Simulation summary

Formula, Symmetry, Case, Theory, Energy of formation [eV/atom], experiment
S2N2, P21/c, -, rev-vdW-DF2, 0.65, "formation enthalpy 460 kJ/mol for S4N4 (monoclinic, 298 K)"
Ca2Fe7O11, C2/m, -, HSE06 hybrid DFT, -1.96, -
Fe4Ni, C2/m, -, DFT (PBEsol), 0.07, -
YNi4Cu8, I4/mmm, -, r2SCAN meta-GGA, -0.09, -
zincblende gallium bismide, -, -, r2SCAN+rVV10, 0.01, -
Sr2NiCu, P63/mmc, -, rev-vdW-DF2, -0.12, -
Ag4As2O5, Pnna, -, r2SCAN meta-GGA, -0.68, -
Ca3PI3, I4132, -, r2SCAN meta-GGA, -1.76, -
LaAsTe, Pnma, -, r2SCANh, -1.56, -
aluminium selenide, Cc, -, r2SCAN meta-GGA, -1.00, "formation enthalpy -569 kJ/mol (298 K, thermochemical tables)"
Fe3SnC, Pm-3m, -, DFT (PBEsol), -0.04, -
YCo2Ge2, I4/mmm, non-spin-polarized, r2SCAN meta-GGA, -0.55, -